{"formula": "B2 LiMg", "xc": "GGA-PBEsol", "volume [Å³/atom]": 20}
{"formula": "WTaTiN3", "sg": "Pm", "xc": "optB88-vdW", "volume [Å³/atom]": 10}
{"formula": "ordered In0.75Ga0.25N", "sg": "P3m1", "case": "+1.2% biaxial strain parallel to (10-10)", "xc": "GGA-PBE", "volume [Å³/atom]": 15}
{"formula": "MgCrO4", "sg": "Cmcm", "xc": "GGA-PBE", "volume [Å³/atom]": 13, "experiment": "volume 11.78 Å³/atom (diffraction)"}
{"formula": "PdTiSi2", "sg": "P21/m", "xc": "PET-OMAD-S (machine-learned potential)", "remark": "doubtful: it relaxed to a cell whose proportions differ from the given one's by over 8%", "volume [Å³/atom]": 15}
{"formula": "Bi2Sb4SeTe8", "sg": "Cm", "xc": "SevenNet-l3i5+D3(BJ) (machine-learned potential)", "volume [Å³/atom]": 32}
{"formula": "L12 PtFe3", "sg": "Pm-3m", "case": "uniaxial strain ε = -1% along [001]", "xc": "PET-OMat-S (machine-learned potential)", "volume [Å³/atom]": 13, "experiment": "unstrained PtFe3 (Pm-3m): volume 12.97 Å³/atom (diffraction)"}
{"formula": "TaNb3C2N2", "sg": "Cm", "xc": "PET-OMat-S (machine-learned potential)", "volume [Å³/atom]": 13}